1. BaGeN2 in Cmce: HSE06 calculated smallest direct band-gap energy E_g,dir 3.41 eV, calculated fundamental gap including spin–orbit effects 3.41 eV
2. Ti8O2N3(110) in C2/m, #12: r2SCAN E_surf 2.12 J m-2
3. PaMnSi2 in Pnma, #62: r2SCAN largest atom-resolved magnetic moment 2.62 μ_B, net magnetization 0.00 T, magnitude of the spin polarisation P at the Fermi energy 0.00 %, energy advantage of parallel spin alignment over the best alternative arrangement -18 meV per magnetic atom
4. yttrium orthovanadate in I41/amd, #141, Va_{O} (q = 0) defect: r²SCAN with the RPA's correction formation energy of a neutral O vacancy including the random phase approximation correction 5.40 eV
5. ScMgNi in Cmcm, #63: derived from r²SCAN, and from the RPA on the lowest face (on RPBE's orbitals, with r²SCAN's relaxation) shear modulus × atomic spacing / surface energy (RPA) 8.95
6. GdMoB4(010) in Pbam, #55: r2SCAN work function 4.00 eV
7. HgIn2Se2 in R-3m, (0001) surface: r²SCAN+rVV10 E_vac − E_CBM (semilocal DFT) 4.70 eV, ionisation energy I at the semilocal level 5.45 eV
8. BaAs3 in C2/m, #12: HSE06 ΔH_f -0.72 eV per atom
9. Ti2AuBe2 in P4/mbm, #127: r2SCAN shear modulus of elasticity 105 GPa, Young's modulus of elasticity 256 GPa
10. Ta2V3C4 in C2/m, #12: LDA mean atomic volume 10.2 Å³ per atom
11. Ga3AlN4(010) in Pm, #6: r2SCAN E_surf 2.15 J m-2
12. Ca3Ni4Si4N3 in I4/mmm, #139: r2SCAN net magnetization 0.00 μB/atom
13. Ga4SnSb2Se in I-42m: the study of doping limits (r²SCAN+rVV10, against HSE06's band edges) upper limit of the Fermi level under n-type doping, measured down from the CBM 0.41 eV, p-type doping limit relative to the valence band maximum 0.15 eV, higher of the two doping limits, each measured into the gap from its band edge 0.41 eV
14. MAX-phase V2GaN: r2SCAN mean atomic volume 11.7 Å³ per atom
15. Cr5S8 in C2/m, #12: r2SCAN mass per unit volume 3.80 g/cm3, energy above the lowest-energy combination of other phases 29 meV atom⁻¹, energy of cohesion 4.13 eV per atom, density of states at the Fermi energy 0.20 per eV per atom
16. Ho2CdSb4 in P-4m2, #115: r²SCAN+rVV10 shear modulus of elasticity 30 GPa, Young's modulus of elasticity 78 GPa
17. Hf2CoCuSn2 in I-42d, #122: r2SCAN B_0 132 GPa
18. Ag2CuAsS4 in I-4, #82: r²SCAN+rVV10 net magnetization 0.00 μB/atom
19. Heusler Cu2TiAl(111): r2SCAN E_surf 2.08 J m-2
20. Ag2MgSiS4 in I-4, #82: HSE06 calculated bandgap 2.92 eV
21. Sr7Mg16NiP16 in Cm: r²SCANh mean atomic volume 22.9 Å³ per atom
22. BiNbO4 in P-1: HSE06 calculated smallest direct band-gap energy E_g,dir 3.85 eV, calculated fundamental gap including spin–orbit effects 3.68 eV [lab value: band gap = 3.36 eV (powder, diffuse reflectance), optical gap = 3.36 eV (at an unstated temperature, by diffuse reflectance, on a polycrystal)]
23. SrGa2Te4 in Cccm, #66, v_{Ga} (q = 0) defect, Ga-rich regime: r²SCAN+rVV10 formation energy E_f 3.09 eV
24. Pt15Sc16RuO56 in R-3m, #166: HSE06 calculated bandgap 2.64 eV